Simulation summary

Hf2CN in R-3m, neutral Hf vacancy, 28-atom cell, from the pure elements
functional: MACE-MPA-0 (machine-learned potential)
defect formation enthalpy ΔHf: 4.9 eV

Fe8CN in No. 225
functional: PBEsol
N(E) within ~0.4 eV of EF: 1.098 states/eV per atom
spin polarization around the Fermi energy: -35.44 %
highest spin moment of any atom: 2.930 Bohr magnetons

HfZrSe3S3 in No. 6, sulfur-site oxygen (site 3 of 3), 1 in 12
functional: MACE-MPA-0+D3(BJ) (machine-learned potential)
substitution energy E_sub: -1.8 eV

Hf2Zr2Se3S5, sheet
functional: HSE06@PBE
CBM depth below vacuum: 4.8 eV

β-Si3N4 in P63/m, (0001) surface, 5.9 Å film
functional: vdW-DF
remark: doubtful: it includes the strain energy of another functional's geometry
surface energy σ: 2.7 J m⁻²
measured: Si3N4 (phase not stated): mean surface energy = 1.8 J/m² (clean powder surface)

PbZnSSe in No. 156, lead-site aluminum (3-fold site), 12.5% Al
functional: PBE+D3
remark: doubtful: the moment doesn't fit the electron count, so bands are partly filled on this k-mesh
total magnetic moment per cell: 0.667 Bohr magnetons
highest spin moment of any atom: 0.111 Bohr magnetons

LaLuY2O6 in Cm, (010) surface, 3.6 Å film
functional: PBEsol
ionization potential: 4.6 eV

PaN in Fm-3m
functional: r2SCAN
lattice parameter along the a axis: 4.945 Å
measured: a = 5.05 Å

Nb2Cr2CN in No. 99, (110)-oriented surface, 6.4 Å film
functional: r2SCAN
remark: doubtful
surface energy σ: 2.1 J m⁻²

MnZnS2 in P3m1, (11-20) surface, 5.8 Å film
functional: r2SCAN
remark: not the ground state
mean nearest-neighbour distance: 2.305 Å
height difference between the highest and lowest nuclei in the film: 4.155 Å
separation of the closest pair of atoms: 2.243 Å

WC-type molybdenum mononitride in No. 187, (11-20)-oriented surface, 4.3 Å film
functional: LDA
remark: doubtful: it includes the strain energy of another functional's geometry
surface energy σ: 2.6 J m⁻²

In3Al2BN6 in No. 157
functional: PW91
remark: doubtful: the cell and its end members may not have kept one structure
ΔE_mix vs. P3m1 InAlN2 and P3m1 InBN2: -7.637 meV/atom

Mg2Ga3AlO8 in No. 8, neutral magnesium on the gallium site (4-fold site), 28-atom cell, from the pure elements
functional: MACE-MPA-0+D3(BJ) (machine-learned potential)
defect formation enthalpy ΔHf: -0.6 eV

NbW2MoSe8 in No. 25, neutral tungsten-site vacancy (site 1 of 2), 24-atom cell
functional: GFN1-xTB (tight binding)
N(E) within ~0.4 eV of EF: 0.777 states/eV per atom

Si2CGe in R3m, neutral Ge-on-Si antisite (next to 1 C), 28-atom cell
functional: GFN1-xTB (tight binding)
N(E) within ~0.4 eV of EF: 0.139 states/eV per atom

2H-aluminium nitride
functional: HSE06@PBE
calculated largest gap near EF: 5.535 eV
calculated energy separation between the highest filled and lowest empty states: 5.535 eV
measured: band gap = 6.2 eV (adamantine, 300 K)

silver tetrafluoroaurate (AgAuF4) in No. 140
functional: HSE06@PBE
calculated energy separation between the highest filled and lowest empty states: 2.764 eV

Sr3Ge2As4 in No. 14, arsenic-site sulfur (site 2 of 4), 1 in 16
functional: PBEsol
lattice parameter along the a axis: 7.575 Å
b-axis length: 18.34 Å
unit cell dimension c: 7.432 Å
average distance from the dopant site to its nearest neighbor: 2.475 Å
ΔV/V (per-atom volumes): -0.769 %

B1 zinc(II) oxide, (001)-oriented surface, 10.7 Å film
functional: PBEsol
ionization potential: 5.2 eV
measured: ZnO (P63mc): ionisation energy = 7.92 eV

MgCd2Zn3O6 in No. 8
functional: PBEsol
lattice parameter along the a axis: 12.35 Å
b-axis length: 3.331 Å
unit cell dimension c: 7.973 Å
calculated density: 5.689 g/cm3
mean nearest-neighbour distance: 2.002 Å
angle between the a and c axes of the conventional cell: 105.5 degrees

Ta2W2TiC5 in No. 139, (110)-oriented surface, 8.8 Å film
functional: PBEsol
mean nearest-neighbour distance: 2.086 Å
height difference between the highest and lowest nuclei in the film: 6.749 Å
separation of the closest pair of atoms: 1.983 Å

SnSi2Ge3 in No. 119, (100)-oriented surface, 6.1 Å film, hydrogen-capped
functional: PBE
CBM depth below vacuum: 3.5 eV

D019 MgCd3, (0001)-oriented surface, 5.1 Å film
functional: PBE
remark: doubtful
N(E) within ~0.2 eV of EF: 0.435 states/eV per atom

CaCd2P2 in No. 164, phosphorus-site arsenic, 1 in 12
functional: MACE-MPA-0 (machine-learned potential)
substitution energy E_sub: 0.0 eV